Simulation summary

With r2SCAN, we obtain for CaO6Ta2 in Pmc21 an atomic volume of 12.9 Å3/atom. Experimentally, CaO6Ta2 (Pnma) has a volume of 12.41 Å³/atom (diffraction).

Calculations on BBiMnY2 in Cm with r2SCAN+rVV10 yield a formation energy per atom of -0.59 eV per atom.

With PBEsol, we obtain for a C3Mn2V2(10-17) slab in R-3m a workfunction of 4.54 eV.

With r2SCAN, we obtain for the (211) surface of SrBr2 in Pbca a surface energy of 0.23 J/m^2.

With r2SCAN+U, we obtain for CaO4Ti2 in I41/a a ρ of 3.75 g cm⁻³ and a formation energy with respect to competing phases of 72 meV atom⁻¹.

With r2SCAN+U, we obtain for Nb2O5V in P21/c a formation energy per atom of -2.67 eV per atom.

With r2SCAN, we obtain for MgScTiS4 in Imma an atomic volume of 20.8 Å3/atom.

With r2SCAN, we obtain for BaCrRuH6 in Cc a maximal altermagnetic spin-splitting energy of 0.74 eV, an average altermagnetic spin splitting of 0.150 eV and an E(lowest non-altermagnetic order) − E(lowest altermagnetic order) of 5.6 meV per magnetic atom.